DFT results

PNO$_{2}$F$_{6}$ (C2/m, no. 12)
functional: r²SCAN+D3(BJ)
lowest optical phonon at the zone centre (negative if imaginary): 47.25 cm⁻¹

Zr$_{2}$Bi (I4/mmm, no. 139)
functional: HSE06
density of states within about 0.2 eV of the Fermi level: 0.541 states/eV per atom

Cu7Ge (Fm-3m), +2.25% shear strain between [110] and [001]
functional: HSE06
calculated band gap: 0.00 eV

Sc$_{2}$AlN$_{3}$ (Pmmn, no. 59)
functional: PBEsol
volume: 10.3 Å³ per atom

LN-type ZnTiO$_{3}$, -1.5% biaxial strain in the (0001) plane
functional: r2SCAN
lattice constant a: 5.007 Å
lattice constant c: 13.94 Å
density: 5.307 g/cm³
mean distance to the nearest neighbour: 1.878 Å
shortest distance from Ti to its first shell of neighbours: 1.850 Å
longest distance from Ti to its first shell of neighbours: 1.850 Å
observed: unstrained ZnTiO3 (R3c): a = 5.095, c = 13.718 Å (powder X-ray diffraction); unstrained ZnTiO3 (R-3): density = 5.16 g/cm³

L12 TaCo$_{3}$ (Pm$\bar{3}$m, no. 221)
functional: LDA
density of states within about 0.4 eV of the Fermi level: 1.071 states/eV per atom

RbKLiBi (P21/m)
functional: MS0
mean electron mass: 0.14 electron masses

V$_{4}$RhAu$_{3}$ (I4/mmm, no. 139)
functional: HSE12
calculated band gap: 0.00 eV

cubic ZrC, +1.5% biaxial strain in the (110) plane
functional: MS-PBEl
density of states within about 0.2 eV of the Fermi level: 0.143 states/eV per atom
energy relative to the unstrained cell: 8.759 meV/atom
mean in-plane stress, positive in tension: 7.113 GPa

CoRhAs2 (Pmn21)
functional: HSE06
volume: 14.2 Å³ per atom

Ruddlesden-Popper Ba2SnO4 (I4/mmm), +3% uniaxial strain along [100]
functional: MS1
volume: 16.9 Å³ per atom
observed: unstrained Ba2SnO4 (I4/mmm): volume = 16.17 Å³/atom (diffraction)

BSe (P$\bar{3}$m1, no. 164)
functional: r²SCAN+rVV10
calculated smallest direct gap: 3.280 eV

In$_{2}$Te (Cmcm, no. 63), +1% biaxial strain in the (100) plane
functional: vdW-DF-cx
volume: 31.0 Å³ per atom

Sc2O2Se (P-3m1)
functional: r2SCAN
mean electron mass: 0.77 electron masses

W$_{2}$IrCo (I4/mmm, no. 139)
functional: MACE-MPA-0 (machine-learned potential)
bulk modulus: 319 GPa

Ag$_{2}$CuSbS$_{4}$ (I$\bar{4}$2m, no. 121)
functional: PBEsol
lowest optical phonon at the zone centre (negative if imaginary): 46.38 cm⁻¹